Simulation summary

Formula	Space group	System	measured	Functional	Remark	Result
Hf1 S3	P2_1/m	-	-	r2SCAN+D4	-	phononic thermal conductivity κph parallel to the crystallographic a axis at 300 K from the BTE at the r2SCAN level 11.09 W/mK; r2SCAN lattice thermal conductivity κL in the b direction at 300 K from the phonon Boltzmann equation 25.14 W/mK; κL along c at 300 K (r2SCAN-BTE) 1.46 W/mK; 4-phonon to total scattering rate ratio for heat-carrying modes (phonon BTE, r2SCAN, 300 K) 8.4 %; phonon mean free path at which the normalized cumulative κL reaches 0.5 (BTE with r2SCAN, T = 300 K) 107.4 nm; κL (avg., isotopically pure, 300 K, r2SCAN-BTE) 12.62 W/mK
C2 V5	C2/c	-	-	a search for other structures (r2SCAN, from learned potentials' guesses)	-	energy difference E(lowest other structure found) − E(crystal) -49 meV/atom
Au1 Er2 Pt1	Pmc2_1	-	-	r2SCAN	-	bulk modulus K 108 GPa
Ir2 La1 Ta2	I4/mmm	-	-	r2SCAN	-	calculated band gap 0.00 eV
Mg1 O4 S1	Cmcm	-	bulk modulus = 64.11 GPa (neutron powder diffraction to 6.4 GPa at room temperature)	r2SCAN	-	bulk modulus K 77 GPa
LuPtSi	Pnma	-	-	r2SCAN	-	V/N 17.7 Å³ per atom
Cr1 Ge1 Nb1	P-62m	wavelength: 633, thickness: 10	-	PBEsol, for the best-conducting or the mean polarisation	above a zero of ε1 at 0.28 eV that is too damped to count	lowest plasmon energy for the electric field along the most conductive direction or averaged over directions 7.00 eV
BaPd2Sn	Pmmn	-	-	r2SCAN	-	mass density 7.49 g cm⁻³; formation energy ΔEcp relative to the most competing phases -34 meV/atom; energy of cohesion 4.11 eV atom⁻¹; density of states at the Fermi energy 0.62 per eV per atom
Ge1 N3 Sr3	R-3	temperature: 300, mass of: Sr, mass: 40.1	-	Boltzmann equation in r2SCAN, with Sr's mass set to 40.1	-	κl,avg (300 K, BTE, r2SCAN, mass of one element modified) 5.59 W/mK; phonon thermal conductivity κph in the highest-κ direction at 300 K, from the Boltzmann equation with r2SCAN and a modified mass for one element 5.76 W/mK; lattice thermal conductivity along the least conductive direction at 300 K (BTE, r2SCAN, one element's atomic mass modified) 5.26 W/mK; ratio of κph along the most conductive direction to that along the least conductive at 300 K with one element assigned a different mass (Boltzmann transport, r²SCAN meta-GGA) 1.09; isotopically pure average lattice thermal conductivity at 300 K (r2SCAN, BTE, one element's mass changed) 5.63 W/mK; r²SCAN BTE mode-averaged phonon linewidth normalized by frequency at 300 K with mass substitution on one element 1.84 %
Ag3 Al4	R-3m	-	-	r2SCAN+D4	-	V/N 16.2 Å³ per atom
Ba1 Ga2 O4	P6_3	-	-	r2SCANh	-	ε(0) 10.4
Bi2 Mg1 Sn2	Cmc2_1	(021) surface plane	-	r2SCAN	-	surface energy 0.26 J/m²